InGaAlAs3 in P3m1, No. 156, -1.5% [0001] uniaxial strain by GFN1-xTB (tight binding) => ΔE vs. the undeformed cell 1.167 meV/atom, applied uniaxial stress (σ > 0 for tension) -1.115 GPa
B19 TiPd in Pmma, No. 51 by DFT (r2SCAN) => unit-cell edge length a 4.561 Å, unit cell dimension b 2.778 Å, cell length c 4.875 Å, D_calc 8.297 g/cm³, average nearest-neighbor distance 2.722 Å, minimum distance from Pd to its nearest neighbors 2.722 Å [expt.: a = 4.56 Å (powder, X-ray diffraction, on the paper's own axes)]
ScBiO3 in Cc, No. 9 by DFT (r2SCAN) => calculated Eg 3.2 eV
K2YBiSe2S2 in P2/m, No. 10 by r2SCAN+D3(BJ)-ATM => ε∞ (isotropic average) 5.873, orientationally averaged refractive index in the long-wavelength limit 2.424
Ni2CuIn3 in Cmmm by hybrid DFT (HSE06) (remark: doubtful: it includes the strain energy of another functional's geometry) => formation energy -0.2 eV atom⁻¹
CsKBrI in R3m, No. 160, +2% [0001] uniaxial strain, lateral dimensions fixed by DD-r2SCANH => calculated direct gap Eg,dir 6.491 eV
Mo4ZnGaC2 in P-6m2, No. 187 by hybrid DFT (HSE06) => electronic DOS in a window of about ±0.2 eV centered on the Fermi energy 0.348 states/eV per atom
W8Hg in I4/mmm, No. 139, +3.6% [001] uniaxial strain, lateral dimensions fixed by hybrid DFT (HSE06) => electronic DOS in a window of about ±0.2 eV centered on the Fermi energy 0.577 states/eV per atom, ΔE vs. the undeformed cell 29.68 meV/atom, applied uniaxial stress (σ > 0 for tension) 15.72 GPa